Simulation summary

[r2SCAN meta-GGA] Ga2MgO4 [R3m]: E_form = -2.36 eV per atom
[r2SCAN+rVV10] SnSb4Te7 [P-3m1]: E_form = -0.16 eV per atom [lab value: formation enthalpy = -202.4 kJ/mol (powder, 298 K, EMF of concentration cells)]
[r2SCAN+rVV10] C16H12ClFO2S [P-1]: E_form = -0.17 eV per atom
[r2SCAN meta-GGA] KSrPuO4 [Cm]: E_form = -2.85 eV per atom
[r2SCAN+rVV10] Y2LaSb3 [P-3m1]: E_form = -1.44 eV per atom
[r2SCAN meta-GGA] In2Pd4Sc3 [P-3m1]: E_form = -0.81 eV per atom
[r2SCAN+rVV10] C14H30CuN8O2S2 [P-1]: E_form = -0.17 eV per atom
[r2SCAN meta-GGA] Ni2WTi3 [P4/mmm]: E_form = -0.22 eV per atom
[r2SCAN+U] NpSr2Rb3O6 [C2/m]: E_form = -2.65 eV per atom
[r2SCAN meta-GGA] Co3Fe5 [P4/mmm]: E_form = -0.18 eV per atom
[r2SCAN+U] Nb6Cr3O11 [P-3m1]: E_form = -2.31 eV per atom
[r2SCAN+U] OsCoBaO6 [P312]: E_form = -1.71 eV per atom